DFT results

Crystal, Symmetry, lab value, Theory, Result
Ba3Ni2O6, I4/mmm, -, DFT-r2SCAN, volume 14.9 Å³ per atom
BeFe3Si2, "P-3m1, trigonal", -, DFT-PBEsol, magnetic moment 0.00 μB per atom
MgGa2SnO6, Pna21, -, DFT-r2SCAN, calculated least direct gap 2.91 eV
ordered W4.75Mo0.25Si, "P4/mmm, tetragonal", -, DFT-PBEsol, volume 15.1 Å³ per atom
V2O5, "Pnma, orthorhombic", "V2O5 (Pmmn): smallest direct gap = 2.3 eV (powder, diffuse reflectance)", DFT-HSE06, calculated least direct gap 3.72 eV
AuAgO2, "C2/m, monoclinic", -, "the learned potential PET-MAD, at its own relaxed structure and not DFT's", "volume in a learned potential, at its own relaxed structure 14.54 Å³ per atom; formation energy in a learned potential, at its own relaxed structures -0.166 eV per atom; energy above rivals in a learned potential, at its own relaxed structures 45 meV per atom"
TaCoZn3N4, "Pnma, orthorhombic", -, DFT-r2SCAN, magnetic moment 0.00 μB per atom
Pd2CuRb2S4, "Fmmm, orthorhombic", -, r2SCAN+rVV10, gain of a spin spiral over the lowest collinear order 0.0 meV per magnetic atom; share of a twist's cost that competing couplings take away 50 %; angle from collinear of the spiral's nearest spins that turn 0.00 °; twist of the spin spiral 0 ° per nm